Computed values

[PET-OMat-S+D3(BJ) (machine-learned potential)] S₈Se₂Sn₄Zr [P3m1], +1% (0001) biaxial strain: mean atomic volume = 23 Å³/atom
[LAK] AgNaSe [I4/mmm] (remark: doubtful: the cell isn't fully relaxed): directionally averaged hole effective mass (harmonic mean) = 1.049 m0
[MACE-MPA-0+D3(BJ) (machine-learned potential)] AlGaNP [P3m1], uniaxially strained by -1% along [112̄0] (remark: without LO-TO splitting): highest optical phonon frequency at Γ = 603 cm^-1
[LDA] AgBiLi₂ [Fm3̄m]: D(E) averaged from about 0.4 eV below to about 0.4 eV above E_F = 0.235 states/eV per atom
[PBEsol] Hf₃O₈V [C2/m]: unit-cell parameter a = 9.453 Å, unit cell dimension b = 6.276 Å, lattice parameter c = 4.760 Å, mass density = 8.401 g/cc, average distance from each atom to its closest neighbor = 1.990 Å, β angle of the conventional unit cell = 90.20 degrees
[MACE-MPA-0 (machine-learned potential)] GaP [R3̄m], -1.5% (0001) biaxial strain: E(ε) − E(0) = 5.808 meV/atom, mean in-plane stress (negative in compression) = -3.100 GPa
[PBEsol] BiCs₂SbTe₄ [C2/m]: incompressibility = 28 GPa
[optB86b-vdW] B₄Mn₃W₃ [Amm2]: calculated bandgap = 0.0 eV
[PBE] ordered TaAs₀.₅P₀.₅ [Imm2], uniaxially strained by +1.5% along [010] (remark: without LO-TO splitting): highest optical phonon frequency at Γ = 376 cm^-1
[GFN1-xTB (tight binding)] Ga₄N₃P [P4̄3m], under an applied pressure of 5 GPa (remark: without LO-TO splitting): highest optical phonon frequency at Γ = 439 cm^-1
[PET-OMAD-S (machine-learned potential)] ordered W₀.₅Mo₀.₅O₃ [Amm2]: mean atomic volume = 14 Å³/atom
[PET-OMat-S (machine-learned potential)] ordered Ta₀.₅Nb₀.₅C [P6̄m2], -1.2% (112̄0) biaxial strain: mean atomic volume = 12 Å³/atom
[r2SCAN] rock-salt LaSe [Fm3̄m]: mean atomic volume = 28 Å³/atom; vs experimental value: volume = 27.82 Å³/atom (diffraction)
[PBEsol] L10 FeNi [P4/mmm], uniaxially strained by -1.6% along [001]: mean transverse normal strain = 0.598 %
[PET-OMAD-S+D3(BJ) (machine-learned potential)] BiC₂Nb [P6₃mc], under an applied pressure of 2 GPa: mean atomic volume = 17 Å³/atom
[RPBE] ordered ZnS₀.₅Se₀.₅ [P3m1], +2% (0001) biaxial strain: E(ε) − E(0) = 6.212 meV/atom, mean in-plane stress (negative in compression) = 2.186 GPa
[PET-OMat-S+D3(BJ) (machine-learned potential)] ScI3 [P-31m]: mean atomic volume = 37 Å³/atom
[PBE] ordered In₀.₅Ga₀.₅Sb [P3m1]: ΔE_f = -0.1 eV atom⁻¹
[PBEsol] Li₂O₃Te₃V₂ [R3], lattice parameters set to Li₂Nb₂O₃Te₃ values (remark: doubtful): maximum site-projected spin moment = 1.702 μB
[PBE] rutile NbO2 [P42/mnm]: mean atomic volume = 12 Å³/atom; vs experimental value: NbO2 (I41/a): volume = 11.69 Å³/atom (diffraction)
[MACE-MPA-0 (machine-learned potential)] AlAs₆GaIn₄ [Cm]: isotropic shear modulus μ (Hill approximation) = 23.46 GPa, Hill-averaged Young's modulus = 61.79 GPa, ν_H = 0.317, Vickers hardness (empirical model) = 3.543 GPa, aggregate compressional wave velocity V_P = 4.164 km/s, transverse wave speed c_T in a polycrystalline solid = 2.157 km/s
[HSE03] AgCuAl2S4 [I-4]: calculated minimum vertical band gap = 2.699 eV
[PET-OMat-S+D3(BJ) (machine-learned potential)] MoSTe [R3m], +2.4% (0001) biaxial strain: lowest optical-branch frequency at the BZ center (negative for an imaginary mode) = 172.4 cm^-1
[PBE+U] CrMnNiO₄ [Cmcm]: mean atomic volume = 12 Å³/atom
[SevenNet-l3i5 (machine-learned potential)] Cd3B2Sn3C2 [P-6m2], -0.8% biaxial strain in the (0001) plane: E(ε) − E(0) = 1.077 meV/atom, mean in-plane stress (negative in compression) = -1.196 GPa
[PBEsol] Ta2NbC3 [Immm]: mass density = 12.39 g/cc, average distance from each atom to its closest neighbor = 2.216 Å, unit-cell parameter a = 3.144 Å, unit cell dimension b = 4.437 Å, lattice parameter c = 9.434 Å, avg. NN distance at the Nb site (6 neighbors) = 2.232 Å
[LDA (VWN)] AuCdY₆ [Pm3̄], under an applied pressure of 6 GPa: D(E) averaged from about 0.2 eV below to about 0.2 eV above E_F = 1.505 states/eV per atom
[PBEsol] Fe₂Ni₂Pt [R3̄m]: net magnetic moment μ = 1.4 Bohr magnetons per atom
[PBEsol] NaBi [P4/mmm], at 0.5 GPa: change in cell volume = -1.519 %
[PBE] Co₄KNaSe₄ [C2/m], +1.5% (001) biaxial strain: net magnetic moment μ = 0.4 Bohr magnetons per atom
[rigid-ion Morse (force field)] Ba₃O₉SnTi₂ [P4/mmm], -1% (100) biaxial strain: E(ε) − E(0) = 2.113 meV/atom, mean in-plane stress (negative in compression) = -2.600 GPa
[vdW-DF-C09] β-GaS: mean atomic volume = 22 Å³/atom; vs experimental value: volume = 21.57 Å³/atom (diffraction)